First-principles data

Formula; Space group; System; Functional; Remark; Highest optical phonon frequency at Γ [cm⁻¹]; experimental value
BeSe; P4/nmm; [100] axis strained uniaxially by +0.5%; HSE06+D3; without LO-TO splitting; 631; BeSe (F-43m): highest zone-centre phonon 501 cm⁻¹ (film, Raman scattering)
SnHf2Se6; P-3m1; biaxially strained by +1% in the (0001) plane; r2SCAN+D3(BJ); without LO-TO splitting; 261; -
YTiIr2Al; I-4m2; -; DFT (r2SCAN); without LO-TO splitting; 357; -
RhCu2In; P4/mmm; +2.4% uniaxial strain along [001]; DFT (PBEsol); without LO-TO splitting; 232; -
stannite HgCu2SiTe4; I-42m; -; PET-OMat-S (machine-learned potential); without LO-TO splitting; 334; -
D022 Ni3V; I4/mmm; [001] axis strained uniaxially by -0.8%; hybrid DFT (HSE06); without LO-TO splitting; 285; -
Pt4Ti3; I4/mmm; [100] axis strained uniaxially by +0.8%; PET-MAD-S 1.6 (machine-learned potential); without LO-TO splitting; 249; -
AlFe2Si; P4/mmm; biaxially strained by -3.6% in the (100) plane; DFT (LDA); without LO-TO splitting; 458; -
SnPb5S5Se; P3m1; ε_biax = +3.6% in the (0001) plane, all other strains zero; DFT (r2SCAN); without LO-TO splitting; 216; -
Cd2Pb2S3Se; R-3m; -; DFT (PBEsol); without LO-TO splitting; 242; -
AlHgSBr; P3m1; -; r2SCAN+D3(BJ); without LO-TO splitting; 513; -
Cu2SrO2; I4_1/amd; [001] axis strained uniaxially by -2%; DFT (PBEsol); without LO-TO splitting; 630; -